Calculated properties

Ge₂Mn₂Yb in I4/mmm, no. 139 by PET-OMat-S (machine-learned potential) (remark: not the ground state) -> volume per atom 16.4 Å3/atom [experiment: volume = 17.89 Å³/atom (diffraction)]
magnesium telluride in P4₂/mnm, no. 136, uniaxial [100] strain of +0.5% by HSE06+BSE -> power reflection coefficient at 589 nm 21.51 %, refractive index at 589 nm 2.730
chalcopyrite CuGaS2 in I-42d, -3% uniaxial strain along [110], other dimensions held by SCAN0 -> calculated E_gap 3.22 eV [experiment: unstrained CuGaS2 (chalcopyrite, I-42d): band gap = 2.4 eV (direct)]
CaMgAg3AuIn2 in R-3m by rMS-RPBEl (remark: doubtful: it includes the strain energy of another functional's geometry) -> E − E(Cm ordering) -3.447 meV/atom
trinickel phosphide in I4̄, no. 82, uniaxial [001] strain of -1.2% by r2SCAN -> unit-cell parameter a 8.911 angstrom, cell length c 4.273 angstrom, calculated density 8.107 g/cm³, average nearest-neighbor distance ⟨d_NN⟩ 2.208 angstrom, shortest Ni–neighbor distance in the first coordination shell 2.193 angstrom, maximum first-shell Ni–neighbour separation r_max 2.913 angstrom [experiment: unstrained Ni3P (Fe3P type, I-4): density = 7.7 g/cm³ (298 K); unstrained Ni3P (Ni3P type, I-4): a = 8.957 Å (298 K, powder XRD)]
Fe₇Si in I4/mmm, no. 139 by PET-OMat-S (machine-learned potential) -> formation energy -0.15 eV per atom
beta-SnS in Cmcm, -1.6% uniaxial strain along [010] by r2SCAN+rVV10 -> strong-absorption edge at α = 10 × 10⁴ cm⁻¹ 1.403 eV, power reflection coefficient at 589 nm 49.99 %, refractive index at 589 nm 5.175, imaginary part of the refractive index at 589 nm 1.806, refractive index at 193 nm 1.260, imaginary part of the refractive index at 193 nm 2.146 [experiment: unstrained SnS (orthorhombic): refractive index = 3.6 (single crystal, infrared, extrapolated to zero wavelength, excluding lattice and free-carrier parts, infrared reflection)]
Ti4IrRh3As4 in P-43m by PET-OMAD-S+D3(BJ) (machine-learned potential) -> shear modulus (VRH average) 53.72 GPa, Young's modulus (Voigt–Reuss–Hill average) 146.0 GPa, elastic stiffness c11 220.8 GPa, elastic stiffness c12 148.3 GPa, elastic stiffness c44 69.97 GPa, polycrystalline Poisson's ratio ν (Hill average) 0.359